{"formula": "Al8Te2Se3S3", "sg": "P3m1", "case": "on the lattice of Ga8Te2Se3S3", "xc": "PET-OMat-S+D3(BJ) (machine-learned potential)", "remark": "without LO-TO splitting", "highest phonon wavenumber at q = 0 (without LO–TO splitting) [cm^-1]": 455}
{"formula": "B1 aluminium nitride", "case": "(111)-plane biaxial strain: +1.6%, cell clamped out of plane", "xc": "PBE+D2", "remark": "without LO-TO splitting", "highest phonon wavenumber at q = 0 (without LO–TO splitting) [cm^-1]": 423, "observed": "AlN (F-43m): highest zone-centre phonon = 646 cm⁻¹ (film, infrared spectroscopic ellipsometry)"}
{"formula": "InScSi2O7", "sg": "C2", "xc": "MACE-MPA-0 (machine-learned potential)", "remark": "without LO-TO splitting", "highest phonon wavenumber at q = 0 (without LO–TO splitting) [cm^-1]": 1083}
{"formula": "Ga3Li", "sg": "Pm-3m", "case": "-2.4% biaxial strain in the (111) plane, other dimensions held", "xc": "PBE", "remark": "without LO-TO splitting", "highest phonon wavenumber at q = 0 (without LO–TO splitting) [cm^-1]": 327}
{"formula": "Sc4AlBN6", "sg": "P3m1", "xc": "PET-OMat-S (machine-learned potential)", "remark": "without LO-TO splitting", "highest phonon wavenumber at q = 0 (without LO–TO splitting) [cm^-1]": 1181}
{"formula": "niobium(III) nitride (NbN)", "sg": "#109", "xc": "PBE", "remark": "without LO-TO splitting", "highest phonon wavenumber at q = 0 (without LO–TO splitting) [cm^-1]": 570}
{"formula": "GaB2N2P", "sg": "#8", "xc": "rVV10", "remark": "without LO-TO splitting", "highest phonon wavenumber at q = 0 (without LO–TO splitting) [cm^-1]": 1142}
{"formula": "Pb2AlTaO6", "sg": "#123", "xc": "LDA", "remark": "without LO-TO splitting", "highest phonon wavenumber at q = 0 (without LO–TO splitting) [cm^-1]": 759}